## BaGa2Te4 (P4/nbm)
PET-OMAD-S (machine-learned potential) results
average volume per atom: 33.5 Å³/atom

## In5PSb4 (R3m, rhombohedral), biaxially strained by -1.5% in the (0001) plane
HSE06 results
average volume per atom: 32.4 Å³/atom

## TeSe2 (R-3m, rhombohedral), +1.5% uniaxial strain parallel to [1-100]
HSE06+D3 results
average volume per atom: 28.4 Å³/atom

## Zr2Nb (I4/mmm, tetragonal)
vdW-DF-cx results
average volume per atom: 20.4 Å³/atom

## Ba2PtI (P21/m, monoclinic)
PET-MAD-S 1.6 (machine-learned potential) results
average volume per atom: 36.7 Å³/atom

## Cd2Zn3S2Se3 (Imm2, orthorhombic), -2.25% uniaxial strain parallel to [010]
PBEsol results
average volume per atom: 23.0 Å³/atom

## PbTe3 (P4/mmm)
WC results
average volume per atom: 32.2 Å³/atom

## MnFe2Si (Fm-3m), -1.5% uniaxial strain along [001]
PET-OMat-S (machine-learned potential) results
average volume per atom: 10.8 Å³/atom
observed: unstrained MnFe2Si (Fm-3m): volume 10.92 Å³/atom (diffraction)

## Hf4RuAl (I422, tetragonal)
PET-OMat-S (machine-learned potential) results
average volume per atom: 19.7 Å³/atom

## MnNiSi4 (P4/mmm, tetragonal)
optB86b-vdW results
average volume per atom: 13.0 Å³/atom

## HgBr3 (C2, monoclinic)
PBEsol results
remark: doubtful
average volume per atom: 35.9 Å³/atom

## YZnGa5 (P4/mmm, tetragonal)
r2SCAN+SOC results
average volume per atom: 18.9 Å³/atom

## FeB-type LaCu
LDA results
average volume per atom: 22.4 Å³/atom

## CoPdNi4 (Cmmm, orthorhombic), biaxially strained by +2.25% in the (001) plane
EAM (force field) results
average volume per atom: 11.8 Å³/atom

## half-Heusler LuNiBi (F-43m, cubic)
LDA results
average volume per atom: 20.1 Å³/atom

## Ta2Nb4Mo3W3 (Cm, monoclinic)
SevenNet-l3i5 (machine-learned potential) results
average volume per atom: 17.1 Å³/atom

## PbH2CdO2Cl2 (P3m1, trigonal)
mBEEF results
average volume per atom: 17.5 Å³/atom

## V2MoTe6 (C2/m, monoclinic), -0.75% uniaxial strain parallel to [010]
HSE06+D3(BJ) results
average volume per atom: 22.5 Å³/atom

## ilmenite CdSnO3, biaxially strained by -2.4% in the (10-10) plane
r²SCAN results
average volume per atom: 12.7 Å³/atom

## Na5Li3S4 (Pm)
BEEF-vdW results
average volume per atom: 19.3 Å³/atom

## Ti6Ga2C (P4/mmm), -2% uniaxial strain along [001]
PBEsol results
average volume per atom: 14.6 Å³/atom

## CaAsS3 (R-3)
PET-OMAD-S+D3(BJ) (machine-learned potential) results
average volume per atom: 22.5 Å³/atom

## SnPbGe3Si3 (Pm, monoclinic), biaxially strained by -2% in the (001) plane
PBEsol results
average volume per atom: 24.2 Å³/atom

## Ba3V2O8 (R-3m), at 4 GPa
r²SCAN results
average volume per atom: 15.2 Å³/atom
observed: Ba3V2O8 (R-3m) at ambient pressure: volume 15.79 Å³/atom (diffraction)